Q: What does PET-OMAD-S (machine-learned potential) give for RuO2 in P4_2/mnm (ε_biax = -2.4% in the (001) plane)?
A: The cell volume per atom is 10.0 Å^3/atom.
Measurements on unstrained RuO2 (P42/mnm) find a volume of 10.46 Å³/atom (diffraction).

Q: What does HSE06@PBE give for LaYLu2O6 in Pm (under uniaxial strain of +2% in the [100] direction, other dimensions fixed)?
A: The theoretical smallest valence-to-conduction band gap at the same k-point is 5.302 eV.

Task: estimate the PBEsol result for Zn2SnO4 in Pbam.
Answer: cell volume per atom 11.6 Å^3/atom

Q: What does AM05 give for Ta2PSbS2 in Cm?
A: The formation enthalpy is -0.65 eV per atom.